DFT results

| compound | space group | system | method | remark | result | observed |
|---|---|---|---|---|---|---|
| hexagonal CrSi2 | - | - | HSE06 | - | calculated VBM–CBM gap 1.4 eV | band gap 0.35 eV |
| SrPd5 | P6/mmm | lanthanum atom occupying a strontium lattice site, 16.7% La | r2SCAN | - | unit-cell edge length a 5.407 angstrom; cell length c 4.411 angstrom; mean dopant–neighbour distance over the 18 closest atoms 3.340 angstrom; ΔV_atom/V_atom -0.100 % | - |
| LiBeAs | P4/nmm | selenium atom occupying an arsenic lattice site, 1 in 8 | PBE | doubtful | total magnetization of the cell 0.106 Bohr magnetons; max. atomic spin moment m_s 0.003 Bohr magnetons | - |
| tetragonal SiS2 | - | (110) slab, 9.7 Å film | PBEsol | - | VBM depth below vacuum 6.7 eV | - |